DFT-PBE run on Sn3O (space group R-3c, no. 167) finished: density of states within about 0.2 eV of the Fermi energy = 0.583 states/eV per atom
MACE-MPA-0 (machine-learned potential) run on ordered Ge0.25Si0.75O2 (space group Fmm2, no. 42) finished: average volume per atom = 18.8 Å³ per atom
DFT-PBEsol run on GeTaVS6, 2D form, +1.5% in-plane uniaxial strain perpendicular to the shortest lattice vector finished: CBM depth below vacuum = 5.42 eV
GFN1-xTB (tight binding) run on rock-salt VC (space group Fm-3m, no. 225), pressurized to 6 GPa finished: average volume per atom = 8.5 Å³ per atom [lab value: VC (Fm-3m) at ambient pressure: volume = 9.14 Å³/atom (diffraction)]
PET-OMAD-S (machine-learned potential) run on YSc4In2N7 (space group R3m), -1% biaxial strain in the (11-20) plane finished: average volume per atom = 11.8 Å³ per atom
DFT-PBE run on PbNb2O6 (space group R3, no. 146), +1% (0001) biaxial strain, out-of-plane dimension fixed (remark: doubtful) finished: electron effective mass m* = 5.59 m_e
SevenNet-0 (machine-learned potential) run on AuCuSn2 (space group Imm2, no. 44), -1% (010) biaxial strain finished: average volume per atom = 21.4 Å³ per atom
MACE-MPA-0 (machine-learned potential) run on BaSrPdO3 (space group Imm2), at 12 GPa finished: average volume per atom = 15.2 Å³ per atom
DFT-PBEsol run on h-ScN (space group P6_3/mmc, no. 194) finished: lowest optical phonon frequency at Γ (imaginary shown as negative) = 240.4 cm⁻¹
DFT-r2SCAN run on SnS2, 2D form finished: a-axis length = 3.669 Å, nearest-neighbor distance averaged over all atoms = 2.574 Å, z_max − z_min of the atomic positions = 2.923 Å
SevenNet-0 (machine-learned potential) run on MgTiO3 (space group R-3c, no. 167) finished: incompressibility = 190 GPa [lab value: MgTiO3 (R-3): bulk modulus = 161 GPa (single crystal, high-pressure single-crystal X-ray diffraction)]
rSCAN run on WNbS2Se2 (space group P3m1) finished: density of states within about 0.2 eV of the Fermi energy = 0.451 states/eV per atom